Computed values

formula  space group  case  method  volume [Å³/atom]  expt.
LiFe<sub>6</sub>Zn<sub>2</sub>Ge<sub>4</sub>  No. 191  -  r2SCAN meta-GGA  13.9  -
VW3C3  P63mc  no spin  r2SCAN meta-GGA  10.8  -
Cu<sub>2</sub>MnSiTe<sub>4</sub>  No. 31  -  r2SCAN meta-GGA  27.3  -
USi  No. 62  -  r2SCAN meta-GGA  22.0  -
Nb<sub>2</sub>WB<sub>2</sub>  No. 127  -  r2SCAN meta-GGA  12.3  -
KTiCl<sub>3</sub>  No. 62  -  r2SCAN+rVV10  24.8  -
LiCu<sub>3</sub>Ni<sub>4</sub>O<sub>8</sub>  No. 12  -  r2SCAN meta-GGA  9.0  -
NaGaPb2  P2/m  -  r2SCAN meta-GGA  26.6  -
CsGaCl<sub>4</sub>  No. 9  -  optB86b-vdW  31.0  CsGaCl4 (Pnma): volume 32.73 Å³/atom (diffraction)
CsSnAs  No. 186  -  r2SCAN+rVV10  35.3  -
YScSe3  Cmcm  -  r2SCAN+rVV10  23.4  -
NaCaBe<sub>2</sub>F<sub>7</sub>  No. 33  -  r2SCAN0  12.2  -
LuSI  No. 166  -  DFT (PBE)  33.2  -
BaF<sub>2</sub>  No. 157  -  DFT (PBE)  19.3  BaF2 (Fm-3m): volume 19.86 Å³/atom (diffraction)
Li<sub>2</sub>HgO<sub>2</sub>  No. 25  -  r2SCAN meta-GGA  13.3  -
L10 PdZn  -  -  r2SCAN meta-GGA  13.9  volume 14.06 Å³/atom (diffraction)